DFT results

NaAgS [Pnma], at 8 GPa
functional: r2SCAN meta-GGA
mean atomic volume: 17 Å³ per atom

Mg2ZnO3 [P-3m1], -1% biaxial strain in the (0001) plane
functional: BLYP
strain energy Es: 1.546 meV per atom
average in-plane stress (σxx + σyy)/2 (tensile > 0): -2.188 GPa

TiBiSc2O6 [R3]
functional: PET-OMat-S (machine-learned potential)
remark: without LO-TO splitting
highest Γ-point phonon frequency: 602 1/cm

CsLiCrO4 (cesium lithium chromate) [F-43m], +3% biaxial strain in the (111) plane
functional: PET-MAD-S 1.6 (machine-learned potential)
remark: without LO-TO splitting
highest Γ-point phonon frequency: 925 1/cm

W3Mo2 [Fmmm], +2% biaxial strain in the (001) plane, other dimensions held
functional: revTPSS
average DOS within approximately ±0.2 eV of the Fermi level: 0.508 states/eV per atom

YCo4B [P6/mmm]
functional: DFT (PBEsol)
mean atomic volume: 12 Å³ per atom
experiment: volume = 12.54 Å³/atom (diffraction)

B3 aluminum arsenide, -1.5% uniaxial strain along [111]
functional: DFT (PBE)
remark: doubtful: the result may have an error that comes from the set-up or the analysis
CBM effective mass: 0.33 m_0
experiment: unstrained AlAs (F-43m): electron mass = 0.71 m_e (low temperature)

CoNiSi2 [P4/mmm], -3.6% biaxial strain in the (100) plane, other dimensions held
functional: PET-OMat-S (machine-learned potential)
strain energy Es: 39.33 meV per atom
average in-plane stress (σxx + σyy)/2 (tensile > 0): -17.54 GPa